Calculated properties

With r²SCAN+D3(BJ), we obtain for In3Al2As4Sb in Imm2 a calculated minimum vertical band gap of 0.713 eV.
Calculations on a (100)-oriented AgSbS2 surface in Pnma (15.4 Å film) with HISS yield a calculated minimum vertical band gap of 1.831 eV. Measurements on bulk AgSbS2 (miargyrite, monoclinic, Cc) find a band gap of 1.72 eV (powder, diffuse reflectance spectroscopy).
With HSE06, we obtain for a 2D form of TlCuSe in P4/nmm (2 layers) a calculated minimum vertical band gap of 1.561 eV.
With HISS+SOC, we obtain for a (010)-oriented HgGeSe surface in P21/m (5.9 Å film) a calculated minimum vertical band gap of 1.555 eV.
With HSEsol, we obtain for Cs2NiH4 in I4/mmm a calculated minimum vertical band gap of 2.848 eV.
Calculations on a (010)-oriented AgInTe2 surface in Pna21 (13.6 Å film) with N12-SX yield a calculated minimum vertical band gap of 1.595 eV. In the lab, bulk AgInTe2 (I-42d) shows a smallest direct gap of 1.12 eV (300 K, absorption).
Calculations on a (11-20)-oriented BaLaNO surface in R3m (5.7 Å film) with HSE06 yield a calculated minimum vertical band gap of 1.469 eV.
Calculations on Cs2PoI6 in Fm-3m with LAK yield a calculated minimum vertical band gap of 2.324 eV.
With HSE06, we obtain for a (110)-oriented RbPS3 surface in Immm (10.7 Å film) a calculated minimum vertical band gap of 3.100 eV.
Calculations on a (11-20)-oriented SnGe3S2Se2 surface in R3m (3.9 Å film) with HSEsol yield a calculated minimum vertical band gap of 1.667 eV.
Calculations on the (11-20) surface of LaAuAsH in P3m1 (13.0 Å film) with HSE06 yield a calculated minimum vertical band gap of 0.978 eV.
Calculations on GaAlSeS in P-3m1 with r2SCAN (remark: doubtful: the cells may differ in a second way, such as a distortion that only some of them made, so their differences needn't come from the stated change) yield a calculated minimum vertical band gap of 2.391 eV.
Calculations on a (100)-oriented CdZn2STe2 surface in I-4m2 (4.2 Å film) with r2SCAN yield a calculated minimum vertical band gap of 1.948 eV.
With r2SCAN, we obtain for a (10-10)-oriented TeO3 surface in R-3c (5.7 Å film) a calculated minimum vertical band gap of 1.392 eV.
Calculations on a (11-20)-oriented Ca2NBr surface in R-3m (3.7 Å film) with HSE06@PBE yield a calculated minimum vertical band gap of 1.967 eV.
With HSE06, we obtain for a (100)-oriented TlCu3S2 surface in C2/m (13.3 Å film) a calculated minimum vertical band gap of 1.212 eV.
Calculations on BeP2 in P21/c with rSCAN yield a calculated minimum vertical band gap of 1.281 eV.
Calculations on InRhF6 in C2/m with HSE06+D3 yield a calculated minimum vertical band gap of 4.039 eV.
With HISS, we obtain for the (100) surface of NaLiZnO2 in C2/m (21.1 Å film) a calculated minimum vertical band gap of 4.197 eV.
Calculations on a (010)-oriented Mg5CdS6 surface in C2/m (11.1 Å film) with HSE12 yield a calculated minimum vertical band gap of 2.787 eV.
With HSE12, we obtain for a (0001)-oriented CdO surface in P63/mmc (11.8 Å film) a calculated minimum vertical band gap of 2.005 eV. In the lab, bulk CdO (cubic, Fm-3m) shows a smallest direct gap of 2.27 eV.
With HSE06@PBE, we obtain for the (001) surface of GeSiO4 in P-421m (11.2 Å film) a calculated minimum vertical band gap of 2.928 eV.
With HSE06, we obtain for a (001)-oriented ScAgSe2 surface in P212121 (13.1 Å film) a calculated minimum vertical band gap of 1.872 eV.
With HSE06, we obtain for SrGeN2 in I-42d a calculated minimum vertical band gap of 4.030 eV.
With HSE06, we obtain for the (001) surface of RbHgBr3 in C2/m (20.4 Å film) a calculated minimum vertical band gap of 3.530 eV.
With HSEsol, we obtain for the (11-20) surface of In2Al3P5 in R3m (4.0 Å film) a calculated minimum vertical band gap of 2.913 eV.
With HISS, we obtain for a (010)-oriented Pb3CdSnTe5 surface in Cm (6.7 Å film) a calculated minimum vertical band gap of 0.946 eV.
Calculations on a (001)-oriented β-OsP4 surface (11.7 Å film) with HSE06 yield a calculated minimum vertical band gap of 1.056 eV. Experimentally, bulk OsP4 (h, triclinic, P-1) has a band gap of 0.6 eV (powder, 450 to 500 K, thermal gap, twice the resistivity activation energy, resistivity vs temperature).
Calculations on a (110)-oriented In3As2Sb surface in Cmc21 (13.0 Å film) with HISS yield a calculated minimum vertical band gap of 1.452 eV.
Calculations on In2Al3P4Sb in R3m with r2SCAN yield a calculated minimum vertical band gap of 0.965 eV.
Calculations on InSiS3 in P-31m with HSE12s yield a calculated minimum vertical band gap of 3.017 eV.
Calculations on the (101) surface of CaSnS2 in P4/nmm (7.6 Å film) with r2SCAN yield a calculated minimum vertical band gap of 1.698 eV.